With DFT (LDA), we obtain for PtPd2In in P4/mmm a D(E) averaged from about 0.2 eV below to about 0.2 eV above E_F of 0.797 states/eV per atom and a mean carrier speed at the Fermi energy of 3.702 10⁵ m/s.

Calculations on MgLaPd in C2/m (at 2 GPa) with BEEF-vdW yield a D(E) averaged from about 0.2 eV below to about 0.2 eV above E_F of 0.864 states/eV per atom.

With SOGGA11, we obtain for Ca2NdRuO6 in Fm-3m (remark: doubtful) a D(E) averaged from about 0.2 eV below to about 0.2 eV above E_F of 0.815 states/eV per atom, a spin polarization near E_F of 48.32 % and a maximum local spin moment of 2.074 Bohr magnetons.

With DFT (r2SCAN), we obtain for Pt2Ni3Co5 in Amm2 ([010]–[001] shear strain: +6.75%) a D(E) averaged from about 0.2 eV below to about 0.2 eV above E_F of 0.844 states/eV per atom, a spin polarization near E_F of -66.66 %, a maximum local spin moment of 2.108 Bohr magnetons, an elastic strain energy of 12.64 meV/atom and a tangential stress of 5.330 GPa.

With optB86b-vdW+SOC, we obtain for PtCo2Nb in P4/mmm (using the VCo2Pt cell parameters) a D(E) averaged from about 0.2 eV below to about 0.2 eV above E_F of 0.562 states/eV per atom, a maximum local spin moment of 0.447 Bohr magnetons and a largest orbital moment magnitude on any atom of 0.021 Bohr magnetons.

With DFT (r2SCAN), we obtain for PdIr2Si2 in P4/mbm a D(E) averaged from about 0.2 eV below to about 0.2 eV above E_F of 0.320 states/eV per atom.

Calculations on L10 iron platinum with TM yield a D(E) averaged from about 0.2 eV below to about 0.2 eV above E_F of 0.610 states/eV per atom, a mean carrier speed at the Fermi energy of 5.334 10⁵ m/s, a spin polarization near E_F of -38.97 % and a maximum local spin moment of 2.936 Bohr magnetons. When it is measured, the ordered moment is 2.8 μB (for Fe, by neutron diffraction, on a bulk sample).

With DFT (PBEsol), we obtain for SnAu6Pd in I4/mmm a D(E) averaged from about 0.2 eV below to about 0.2 eV above E_F of 0.263 states/eV per atom, a Hill shear modulus of 32.93 GPa, an E_Hill of 92.44 GPa, a C11 of 187.5 GPa, a C12 of 151.1 GPa and a C13 of 143.8 GPa.

With SOGGA, we obtain for Ba2Ag2Zn4GaPb in C2 (-2.4% uniaxial strain along [010], other dimensions held) a D(E) averaged from about 0.2 eV below to about 0.2 eV above E_F of 0.448 states/eV per atom, an elastic strain energy of 3.294 meV/atom and a uniaxial normal stress (compression negative) of -1.975 GPa.

With DFT (PBEsol), we obtain for Tl5Ir2Ba in Immm (at p = 1.5 GPa) a D(E) averaged from about 0.2 eV below to about 0.2 eV above E_F of 0.459 states/eV per atom.

Calculations on ThSi2-type yttrium disilicide (-0.5% equibiaxial strain in (110)) with DFT (LDA) yield a D(E) averaged from about 0.2 eV below to about 0.2 eV above E_F of 0.396 states/eV per atom, an elastic strain energy of 0.613 meV/atom and a ⟨σ_∥⟩ (tension positive) of -1.014 GPa.

With r2SCAN+D3(BJ)-ATM, we obtain for Hf4N3 in C2/m (-3% equibiaxial strain in (001)) a D(E) averaged from about 0.2 eV below to about 0.2 eV above E_F of 0.333 states/eV per atom, an elastic strain energy of 33.45 meV/atom and a ⟨σ_∥⟩ (tension positive) of -14.10 GPa.

Calculations on Pt2RuTiSi5 in P3m1 (+1.5% uniaxial deformation along [0001]) with HLE17 yield a D(E) averaged from about 0.2 eV below to about 0.2 eV above E_F of 0.396 states/eV per atom.

Calculations on MoP2 in Cmc21 with SG4 yield a D(E) averaged from about 0.2 eV below to about 0.2 eV above E_F of 0.166 states/eV per atom.

Calculations on NbTl2Br4I2 in I4/mmm with DFT (PBEsol) yield a D(E) averaged from about 0.2 eV below to about 0.2 eV above E_F of 0.854 states/eV per atom.

Calculations on AlNi2CaSi in I-4m2 with hybrid DFT (HSE06) yield a D(E) averaged from about 0.2 eV below to about 0.2 eV above E_F of 0.383 states/eV per atom.

With optB88-vdW, we obtain for VMo2Te6 in C2/m a D(E) averaged from about 0.2 eV below to about 0.2 eV above E_F of 0.593 states/eV per atom, a spin polarization near E_F of 29.67 % and a maximum local spin moment of 1.706 Bohr magnetons.

Calculations on Pb4ZnSe2Te3 in C2/m (using the ZnHg4Se2Te3 cell parameters) with DFT (r2SCAN) yield a D(E) averaged from about 0.2 eV below to about 0.2 eV above E_F of 0.043 states/eV per atom.

Calculations on SrAsF in Cmcm with HSE12 (remark: doubtful: the k-mesh, or the interpolation on it, may be too coarse) yield a D(E) averaged from about 0.2 eV below to about 0.2 eV above E_F of 0.142 states/eV per atom.

With DFT (PBEsol), we obtain for AlGa2Fe5 in I4/mmm (NSP calculation) a D(E) averaged from about 0.2 eV below to about 0.2 eV above E_F of 1.597 states/eV per atom and an E − E_FM (reference started ferromagnetic) of 121.2 meV per Fe atom.

With GAM, we obtain for AuPd2CuSn2 in P3m1 a D(E) averaged from about 0.2 eV below to about 0.2 eV above E_F of 0.306 states/eV per atom.

With DFT (LDA), we obtain for Cu3Ni in P63/mmc (on the lattice of Cu3Al) a D(E) averaged from about 0.2 eV below to about 0.2 eV above E_F of 0.522 states/eV per atom.

Calculations on L1₁-ordered CuPt (-1.6% equibiaxial strain in (10-10)) with r2SCAN+rVV10 yield a D(E) averaged from about 0.2 eV below to about 0.2 eV above E_F of 0.403 states/eV per atom and a mean carrier speed at the Fermi energy of 7.721 10⁵ m/s.

With HSEsol, we obtain for MoV3C4 in P4/mmm (using the V3CrC4 cell parameters) a D(E) averaged from about 0.2 eV below to about 0.2 eV above E_F of 0.381 states/eV per atom, a Hill shear modulus of 306.2 GPa, an E_Hill of 757.1 GPa, a C11 of 882.3 GPa, a C12 of 365.2 GPa and a C13 of 195.9 GPa.